Calculated properties

TaCrW (space group P-4m2, No. 115); PBEsol; V/N 15.3 A^3/atom
In4BAs3Sb2 (space group R3m, No. 160), (11-20) in-plane biaxial strain of +1%; PBEsol; V/N 27.7 A^3/atom
Ag2In2GaSn3 (space group C222, No. 21), (100) in-plane biaxial strain of +1%; PBEsol; V/N 22.6 A^3/atom
GeCO4 (space group I-4); vdW-DF2; V/N 11.7 A^3/atom
ZnHfO3 (space group R3c, No. 161); r2SCAN; V/N 11.6 A^3/atom
TiTaMn4 (space group P-3m1, No. 164); PBEsol; V/N 12.4 A^3/atom
Zr2N2Te (space group P-3m1); PBEsol; V/N 16.4 A^3/atom
TiSnPtS6 (space group P3m1, No. 156), (0001) in-plane biaxial strain of -0.8%; rev-vdW-DF2; V/N 20.3 A^3/atom
NaSbO3 (sodium antimonate) (space group Cmcm, No. 63), under uniaxial strain of +1% in the [010] direction; r2SCAN; V/N 11.5 A^3/atom; vs measured: unstrained NaSbO3 (R-3): volume = 12.92 Å³/atom (diffraction)
stannite CuMn2InSe4, under uniaxial strain of -0.5% in the [110] direction; r²SCAN+rVV10; V/N 24.3 A^3/atom
Y2Pt3Pd3 (space group Pmmm, No. 47), (001) in-plane biaxial strain of +3%; r2SCAN; V/N 17.6 A^3/atom
Ru6CoIr (space group Pm-3, No. 200); PBEsol; V/N 13.5 A^3/atom